DFT (r2SCAN) run on MgHfRe2Fe2 [Pm], neutral iron monovacancy (site 1 of 3), 36-atom cell finished: electronic DOS in a window of about ±0.4 eV centered on the Fermi energy = 0.736 states/eV per atom, spin polarization ratio near the Fermi energy = 0.18 %, net magnetic moment of the simulation cell (spin only) = 19.68 Bohr magnetons, largest on-site spin moment = 2.304 Bohr magnetons
MACE-MPA-0 (machine-learned potential) run on (001)-oriented eta-AuSn4 surface [Ccce], 6.5 Å film finished: specific surface energy = 0.4 J/m2
DFT (PBE) run on NaLiN2O6 [R-3], calcium-on-lithium substitution, 1 in 4 finished: substitution energy = -1.0 eV
DFT (PBEsol) run on β-Sn [I41/amd], (110) surface, 8.2 Å film finished: work function = 4.4 eV; vs expt.: Sn (I41/amd): work function = 4.28 eV (photoelectric)
DFT (PBEsol) run on (110)-oriented CsCl-type CoFe surface, 7.9 Å film finished: net magnetic moment μ = 2.2 μB per atom
rVV10 run on LaMnSi [P4/nmm], (100) surface, 8.0 Å film finished: net magnetic moment μ = 0.6 μB per atom
PET-OMat-S (machine-learned potential) run on ordered Na0.75Li0.25Cl [Pm-3m] (remark: doubtful: the cell and its end members may not have kept one structure) finished: LiCl–NaCl mixing energy (Fm-3m endmembers as reference) = 25.20 meV atom⁻¹
DFT (PBE) run on ordered In0.5Ga0.5As [P3m1], neutral arsenic monovacancy (next to 4 In), 32-atom cell, from the pure elements finished: E_form = 2.1 eV
MACE-MPA-0 (machine-learned potential) run on (110)-oriented PtNiSi2 surface [P4mm], 4.6 Å film finished: specific surface energy = 0.8 J/m2
DFT (PBEsol) run on AgTaO3 [R-3c] finished: a-axis length = 5.478 Å, unit cell dimension c = 13.82 Å
PBE+D3(BJ) run on WHf3Se8 [Pmm2], bromine-on-selenium substitution (site 2 of 4), 1 in 16 finished: substitution energy = -0.7 eV
PBE+D3(BJ) run on VCl3 (vanadium trichloride) [R-3], two-dimensional (2D) nanosheet, 1 layer finished: cleaving energy = 0.2 J/m2
DFT (r2SCAN) run on (11-20)-oriented ordered HgS0.5Se0.5 surface [P3m1], 8.5 Å film finished: calculated bandgap energy = 1.1 eV
vdW-DF run on Be3CdO4 [Amm2] finished: atomic volume = 10 Å³/atom
DFT (PBEsol) run on Sr3In6PbAs5 [P3], far pair (remark: doubtful) finished: pair interaction energy (negative = attractive) = -0.247 eV
DFT (PBEsol) run on Se (elemental selenium) [P3121] finished: a-axis length = 4.029 Å, unit cell dimension c = 5.131 Å; vs expt.: a = 4.36, c = 4.95 Å (298 K, crystalline)
DFT (r2SCAN) run on TaC (tantalum monocarbide) [F-43m], (110) surface, 13.6 Å film finished: work function = 4.1 eV; vs expt.: TaC (Fm-3m): work function = 3.93 eV (298 K)
MACE-MPA-0 (machine-learned potential) run on YSc3In2P3N3 [C2/m] (remark: doubtful: the cell and its end members may not have kept one structure) finished: YSc3In2N6–YSc3In2P6 mixing energy (C2/m endmembers as reference) = 196.2 meV atom⁻¹
DFT (PBEsol) run on (100)-oriented LiLaSb2 surface [P4/nmm], 4.3 Å film finished: mean nearest-neighbour distance = 2.799 Å, vertical distance between the film's topmost and bottommost nuclei = 3.049 Å, shortest interatomic distance d_min = 2.615 Å
PW91 run on KPt2Se3 [R-3m], copper-on-platinum substitution (6-fold site), 1 in 8 (remark: doubtful: it includes the strain energy of another functional's geometry) finished: substitution energy = 1.6 eV
DFT (PBEsol) run on IrPtSi2 [Pmc21], neutral silicon monovacancy (next to 4 Ir, 2 Pt and 2 Si), 32-atom cell, from the pure elements finished: E_form = 3.3 eV
DFT-LDA run on Tm4CdHgS8 [F-43m] finished: formation enthalpy = -1.5 eV/atom
MACE-MPA-0 (machine-learned potential) run on β-beryllia, gallium-on-beryllium substitution, 1 in 16 finished: substitution energy = 4.3 eV
WC run on C49 TiSi2 [Cmcm], (100) surface, 8.9 Å film finished: electronic DOS in a window of about ±0.2 eV centered on the Fermi energy = 0.579 states/eV per atom
PBEsol+D3 run on Cd3SSe2 [P3m1] finished: calculated largest gap near EF = 0.733 eV, calculated HOMO-LUMO gap = 0.733 eV
DFT (r2SCAN) run on C [Fd-3m], Si substituting for C, 1 in 54 (remark: doubtful) finished: substitution energy = 4.3 eV
DFT (r2SCAN) run on Sn2SSe3 [P21/m], sheet, 1 layer (remark: doubtful: it includes the strain energy of another functional's geometry) finished: formation enthalpy = -0.4 eV/atom
DFT (PBE) run on FeNiI4, Te substituting for I (next to 3 Ni) in a sheet, 6.25% Te finished: net magnetic moment of the simulation cell (spin only) = 21.04 Bohr magnetons, largest on-site spin moment = 3.166 Bohr magnetons
DFT (r2SCAN) run on ZrSb [P213], (001) surface, 11.2 Å film finished: electronic DOS in a window of about ±0.4 eV centered on the Fermi energy = 0.515 states/eV per atom
DFT (r2SCAN) run on (010)-oriented Pt3NiSi4 surface [P21/m], 8.8 Å film finished: mean nearest-neighbour distance = 2.328 Å, vertical distance between the film's topmost and bottommost nuclei = 7.148 Å, shortest interatomic distance d_min = 2.210 Å
SevenNet-l3i5 (machine-learned potential) run on purple plague (AuAl2) [Fm-3m] finished: atomic volume = 19 Å³/atom; vs expt.: volume = 18.00 Å³/atom (diffraction)
SCAN run on ordered Si2.5Ge0.5C2 [Cm], arsenic-on-carbon substitution (site 3 of 4), 1 in 12 finished: electronic DOS in a window of about ±0.4 eV centered on the Fermi energy = 0.123 states/eV per atom